DFT (LDA) run on NbVO5 (Cm), (010) surface, 5.6 Å film finished: ionization potential (IP) = 7.5 eV
rev-vdW-DF2 run on alpha-SnSe (Pnma), isolated sheet, 2 layers finished: ionization potential (IP) = 4.5 eV [lab value: SnSe (orthorhombic (GeS-type, Pnma)): ionisation energy 4.92 eV ((100) face, XPS secondary cut-off)]
revPBE run on (010) Cs2AgCuO2 surface (C2/m), 5.9 Å film finished: ionization potential (IP) = 1.7 eV
DFT-r2SCAN run on (100) ordered Sn0.25Si0.75 surface (P2/m), 17.1 Å film, hydrogen-capped finished: ionization potential (IP) = 4.5 eV
optB88-vdW run on AlBN2, film with its surfaces parallel to the (11-20) planes, about 7 Å thick (on the ordered crystal's own axes), with Ga for the outermost Al finished: ionization potential (IP) = 5.5 eV
PBE+U run on (100) ordered Zr0.5Ti0.5O2 surface (Pmn2_1), 5.8 Å film finished: ionization potential (IP) = 7.3 eV
HSEsol run on (100) ordered Cd0.5Hg0.5Te surface (Pmn2_1), 4.6 Å film finished: ionization potential (IP) = 5.9 eV
DFT-PBE run on (111) C surface (Fd-3m), 14.4 Å film, hydrogen-capped finished: ionization potential (IP) = 3.5 eV
DFT-HSE06 run on (100) SnSi2Ge3 surface (I-4m2), 4.1 Å film, hydrogen-capped finished: ionization potential (IP) = 5.1 eV
DFT-PBEsol run on (010) Li2ZnGeO4 surface (C2/m), 4.4 Å film finished: ionization potential (IP) = 5.5 eV
DFT-r2SCAN run on ordered In0.5Ga0.5S, isolated sheet finished: ionization potential (IP) = 6.6 eV
DFT-PBEsol run on Cd4HgSSe4 (R3m), (11-20) surface, 4.3 Å film finished: ionization potential (IP) = 5.7 eV